Computed values

[PBEsol] cubic ordered Hf0.25Zr0.75N (Pm-3m, no. 221): longitudinal wave velocity of the polycrystalline aggregate = 7.411 km/s, S-wave velocity of the polycrystalline material = 4.275 km/s, ΘD (elastic) = 622.8 K
[PBEsol] orthorhombic ordered GaP0.25As0.75 (Amm2, no. 38): calculated Eg = 0.70 eV; vs observed: GaP0.25As0.75 (alloy, F-43m): band gap = 1.72 eV (film, photoluminescence)
[LDA] LiLa4CuO8 (Cmmm), neutral O vacancy (next to 1 Cu and 1 Li), 28-atom cell: average outward displacement of the defect's nearest neighbors = -0.056 Å, largest displacement magnitude among host-lattice atoms = 0.186 Å
[PBEsol] Hf4CN3 (Cmmm), neutral Hf vacancy (next to 2 C and 4 N), 32-atom cell, from the pure elements: E_form = 4.12 eV
[PBE] monoclinic Ir3Al4 (C2/m, no. 12): density of states within about 0.4 eV of the Fermi energy = 0.482 states/eV per atom
[LDA] hexagonal Fe3Ge2(11-20) (P-6m2, no. 187), film thickness 3.9 Å (remark: doubtful: it includes the strain energy of another functional's geometry): E_surf = 1.83 J/m²
[PBEsol] orthorhombic NiSi(010) (Pmmn, no. 59), film thickness 6.5 Å: E_surf = 1.93 J/m²
[PBE] white tin (Sn): V/N = 28.4 Å3/atom; vs observed: volume = 27.06 Å³/atom (298 K, diffraction)